Simulation summary

Task: estimate the r²SCAN result for monoclinic Tl4Si5O12 (C2/c).
Answer: STH level depth 1.70 eV and self-trapping energy for holes 0.673 eV

Q: What does r²SCAN give for tetragonal In2SnTe (P4/nmm)?
A: The volume per atom is 30.6 Å³ per atom.

Q: What does HSE06 give for orthorhombic ScSbS3 (Pnma)?
A: The calculated energy gap is 2.12 eV.

Experiment gives YbMnO3 (Pnma) a volume of 11.02 Å³/atom (diffraction).
Task: estimate the r2SCAN+U result for orthorhombic ytterbium manganite (Pnma).
Answer: volume per atom 10.9 Å³ per atom

Task: estimate the r²SCAN result for orthorhombic TaW3 (Immm) (remark: −2.54 eV and −2.39 eV on other faces).
Answer: meta-GGA (r2SCAN) adsorption energy for *O -2.132 eV

Task: estimate the a hydrogen-like model (on r2SCAN+rVV10's band mass) result for As replacing S in trigonal molybdenum sulfoselenide (P-3m1) (remark: a hydrogen-like estimate).
Answer: acceptor CTL w.r.t. VBM 0.10 eV and distance of the deepest charge transition level from the closer band edge 0.10 eV

Task: estimate the r2SCAN+rVV10 result for tetragonal KCu2Se2 (I4/mmm).
Answer: total magnetic moment per atom 0.00 Bohr magnetons per atom

Task: estimate the HSE06+D3 result for monoclinic CdPSe2S (C2/m).
Answer: calculated direct gap E_g^dir 2.85 eV, calculated band gap including spin-orbit coupling 2.35 eV, density 4.85 g/cm3 and energy relative to the most stable decomposition products 4 meV per atom